Computed values

Formula	Space group	System	expt.	Theory	Remark	Result
MgBe2Zn2Te5	R3m	-	-	r²SCAN	-	average volume per atom 27 Å³/atom
Lu2TeH4	R-3m	-	-	GGA-PBEsol	-	lowest Γ-point phonon frequency excluding acoustic modes (imaginary reported as negative) 81.66 cm⁻¹
Nb2VMn	Fm-3m	-	-	HSEsol	doubtful: a missing or small moment may come from starting with too little spin, or none; without LO-TO splitting	highest-frequency Γ mode without LO–TO splitting 286 cm⁻¹
TiVS3Se	P3m1	-	-	rVV10	-	D(E) averaged from about 0.2 eV below to about 0.2 eV above E_F 0.356 states/eV per atom; near-E_F spin polarization 24.52 %; Hill-averaged shear modulus G_H 26.44 GPa; Young's modulus (Voigt–Reuss–Hill average) 65.02 GPa; elastic stiffness coefficient c11 120.2 GPa; elastic stiffness coefficient c12 22.66 GPa
MgCa2AsSb	Cmc21	at 4 GPa	-	r²SCAN	-	low-frequency dielectric constant 14
Sc2CuSn intermetallic	P4/mmm	-	-	HSE	-	calculated band gap 0.0 eV
CdZn3Mg2S2Se4	P1	-4.5% biaxial strain in the (100) plane	-	HSE	-	calculated band gap 2.7 eV
MgWO4	C2/c	-	MgWO4 (P2/c): formation enthalpy -1518 kJ/mol	rVV10	-	formation enthalpy -2.6 eV/atom
BaSrLa2Se6 (barium strontium lanthanum selenide)	Cm	-	-	optB88-vdW	doubtful	electron band mass 1.68 m_e
ScInC (scandium indium carbide)	R-3m	on the lattice of ScInO	-	HSE	-	calculated band gap 0.0 eV
InB3N3P	R3m	-	-	GGA-PBEsol	without LO-TO splitting	highest-frequency Γ mode without LO–TO splitting 1225 cm⁻¹
Zn2ScPd3 intermetallic	P4/mmm	on the lattice of Mg2ScPd3	-	r²SCAN+SOC	-	D(E) averaged from about 0.2 eV below to about 0.2 eV above E_F 0.423 states/eV per atom
PtS2 (platinum sulfide)	P63mc	-0.8% biaxial strain in the (0001) plane	-	HSE06+D3(BJ)	-	calculated lowest direct band-gap energy E_dir 1.942 eV
Ge4Si	R3m	-	-	GFN1-xTB (tight binding)	-	average volume per atom 24 Å³/atom
Sn2SiGe5	Cm	-	-	GGA-PBEsol	-	ω_max(Γ) of the simulation cell 370.2 cm⁻¹; enthalpy of mixing ΔH_mix from the Cm end members SnSi3 and SnGe3 -1.375 meV per atom
HP3-SiS2	-	-1.6% biaxial strain in the (110) plane	unstrained SiS2 (I-42d): volume 21.34 Å³/atom (diffraction)	PET-OMAD-S+D3(BJ) (machine-learned potential)	-	average volume per atom 20 Å³/atom
Y2PBi	P4/nmm	-	-	DFT-LDA	-	average volume per atom 28 Å³/atom
Nb6SnBi	Pm-3	-	-	MACE-MPA-0 (machine-learned potential)	-	average volume per atom 19 Å³/atom
ScIr2Ga	Fm-3m	-2% biaxial strain in the (110) plane	-	HSE	-	average volume per atom 15 Å³/atom
YScC (yttrium scandium carbide)	P2/m	+0.8% uniaxial strain along [010]	-	r²SCAN	-	lowest Γ-point phonon frequency excluding acoustic modes (imaginary reported as negative) 122.6 cm⁻¹
Ba3OS2	P-3m1	-	-	GGA-PBEsol	without LO-TO splitting	highest-frequency Γ mode without LO–TO splitting 295 cm⁻¹
LaKGe2O6	Imm2	-	-	r²SCAN	doubtful	direction-averaged hole mass m_h (harmonic mean) 1.115 m_e
KNaCu2Br4 (potassium sodium copper bromide)	I222	-	-	r²SCAN	-	lowest Γ-point phonon frequency excluding acoustic modes (imaginary reported as negative) 43.90 cm⁻¹; average electronic part of the relative permittivity 3.225; long-wavelength index of refraction (isotropic average) 1.796
IrIn2	P4/mmm	-	-	HSE	-	calculated band gap 0.0 eV
TaNbMoP3	R3	-	-	DFT-LDA	doubtful: it includes the strain energy of another functional's geometry	formation enthalpy -1.0 eV/atom
LuCoC2	Amm2	+1.5% shear strain between [001] and [010]	unstrained LuCoC2 (Amm2): band gap 0 eV (a metal, no gap)	DFT-LDA	-	calculated band gap 0.0 eV
V6MoRh intermetallic	Cmmm	-	-	SevenNet-l3i5 (machine-learned potential)	without LO-TO splitting	highest-frequency Γ mode without LO–TO splitting 241 cm⁻¹
Rb3Ag3Sb2	R-3m	-	-	PET-OMat-S+D3(BJ) (machine-learned potential)	without LO-TO splitting	highest-frequency Γ mode without LO–TO splitting 197 cm⁻¹
Mg3CdO4 (magnesium cadmium oxide)	P3m1	-	-	rMS-RPBEl	-	electron band mass 0.35 m_e
PbNa2Se2O8	R-3m	-	-	GGA-PBEsol	-	lowest Γ-point phonon frequency excluding acoustic modes (imaginary reported as negative) -77.70 cm⁻¹; average electronic part of the relative permittivity 3.389; long-wavelength index of refraction (isotropic average) 1.841; linear birefringence (e-ray index minus o-ray index) -0.132
SrCaSTe	R3m	-	-	optPBE-vdW	-	formation enthalpy -2.0 eV/atom
BiAsSe3	R3m	at 3 GPa	-	MACE-MPA-0+D3(BJ) (machine-learned potential)	-	average volume per atom 24 Å³/atom